Simulation summary

With DFT-PBEsol, we obtain for the (100) face of Zn2NBr (No. 33) (d_slab = 6.2 Å) a CBM depth below vacuum of 3.60 eV.
Calculations on the (10-10) face of Cd3SSe2 (No. 186) (d_slab = 11.0 Å) with DFT (r2SCAN) yield a CBM depth below vacuum of 4.36 eV.
With DFT (r2SCAN), we obtain for the (100) surface of CsHgBrI2 (P21/m) (7.8 Å film) a CBM depth below vacuum of 3.23 eV.
With HISS, we obtain for a sheet of In2Ga6Se7S (Cm) (1 layer) a CBM depth below vacuum of 3.55 eV.
Calculations on the (010) face of Ba5SnS6 (No. 12) (d_slab = 13.3 Å) with DFT-PBEsol yield a CBM depth below vacuum of 1.42 eV.
Calculations on the (11-20) face of CsBrF6 (No. 166) (d_slab = 5.8 Å) with DFT (r2SCAN) yield a CBM depth below vacuum of 4.03 eV.
Calculations on S substituting for Se (next to 2 Hf and 1 Te) in a sheet of HfTeSe4 (1 in 24) with optPBE-vdW yield a CBM depth below vacuum of 4.76 eV.
With DFT-PBEsol, we obtain for the (100) face of ordered K0.2Na0.8I (No. 71) (d_slab = 9.2 Å) a CBM depth below vacuum of 2.30 eV.
With HISS, we obtain for the (100) face of RbK2NbO4 (No. 121) (d_slab = 5.9 Å) a CBM depth below vacuum of 0.88 eV.
With r²SCAN+D3(BJ), we obtain for the (001) surface of BaTiS4 (C2/c) (5.6 Å film) a CBM depth below vacuum of 3.54 eV.
Calculations on the (10-10) face of Pb3Sn3S2Se4 (No. 164) (d_slab = 10.9 Å) with hybrid DFT (HSE06) yield a CBM depth below vacuum of 3.96 eV.
With DFT-PBEsol, we obtain for the (100) face of Zn2TaN3 (No. 36) (d_slab = 14.6 Å) a CBM depth below vacuum of 3.59 eV.
Calculations on the (110) face of CoCrO4 (No. 63) (d_slab = 4.5 Å) with DFT (r2SCAN) yield a CBM depth below vacuum of 6.14 eV.
With DFT (LDA), we obtain for the (010) surface of CsKC2 (Pnma) (14.6 Å film) a CBM depth below vacuum of 1.09 eV.
With DFT (LDA), we obtain for the (100) face of K2CdCl4 (No. 12) (d_slab = 11.5 Å) a CBM depth below vacuum of 2.94 eV.
With HISS+SOC, we obtain for the (100) surface of Pb2SeTe (I41/amd) (12.6 Å film) a CBM depth below vacuum of 3.82 eV.
Calculations on the (100) face of Li2BaGeO4 (No. 121) (d_slab = 8.1 Å) with DFT (r2SCAN) yield a CBM depth below vacuum of 2.67 eV.
With hybrid DFT (HSE06), we obtain for the (100) face of CaGa2SiN4 (No. 121) (d_slab = 4.9 Å) a CBM depth below vacuum of 4.26 eV.
With DFT (r2SCAN), we obtain for the (11-20) face of Cs2K2CdP2 (No. 166) (d_slab = 14.4 Å) a CBM depth below vacuum of 1.86 eV.
Calculations on the (110) face of Cu2SiS3 (No. 36) (d_slab = 5.4 Å) with DFT-PBEsol yield a CBM depth below vacuum of 4.64 eV.
With HSE12, we obtain for the (001) face of YScO3 (No. 62) (d_slab = 8.1 Å) a CBM depth below vacuum of 1.64 eV.
With DFT (r2SCAN), we obtain for the (110) face of SnSe (No. 87) (d_slab = 12.1 Å) a CBM depth below vacuum of 3.92 eV. In the lab, SnSe (orthorhombic (GeS-type, Pnma)) shows an electron affinity of 4.03 eV ((100) face, photoemission plus optical absorption).
Calculations on a sheet of alpha-SnO (P4/nmm) (3 layers) with rev-vdW-DF2 yield a CBM depth below vacuum of 3.82 eV. In the lab, SnO (P4/nmm) shows an electron affinity of 3.8 eV (printed film about 4 nm thick, UPS).
Calculations on a (101) film of CaCl2 (about 14 Å thick, with I for the outermost Cl) with DFT (r2SCAN) yield a CBM depth below vacuum of 2.37 eV.
Calculations on the (010) face of ordered In0.2Al0.8As0.6Sb0.4 (No. 44) (d_slab = 8.4 Å) with MS-B86bl yield a CBM depth below vacuum of 3.97 eV.
With r²SCAN+D3(BJ)-ATM, we obtain for the (100) surface of In3GaP4 (I-42m) (5.8 Å film) a CBM depth below vacuum of 4.23 eV.
With BEEF-vdW, we obtain for the (100) face of CaYSe2F (No. 129) (d_slab = 4.0 Å) a CBM depth below vacuum of 3.71 eV.
With rev-vdW-DF2, we obtain for a sheet of HfZr2S6 (P-31m) (2 layers) a CBM depth below vacuum of 5.49 eV.
Calculations on the (11-20) face of GaAlNP (No. 156) (d_slab = 5.2 Å) with PBEsol+D3(BJ) yield a CBM depth below vacuum of 4.41 eV.
With hybrid DFT (HSE06), we obtain for a (111) thin film of Sr2Rh (t ≈ 8 Å, outermost Sr atoms replaced with Na) a CBM depth below vacuum of 2.59 eV.
With optB88-vdW, we obtain for the (010) face of GeSe (No. 44) (d_slab = 15.8 Å) a CBM depth below vacuum of 4.60 eV. As measured, GeSe (Pnma) has an electron affinity of 4.27 eV (ionisation energy less the band gap).
With DFT (r2SCAN), we obtain for the (11-20) surface of Pb2CdSnSe4 (R3m) (6.3 Å film) a CBM depth below vacuum of 4.35 eV.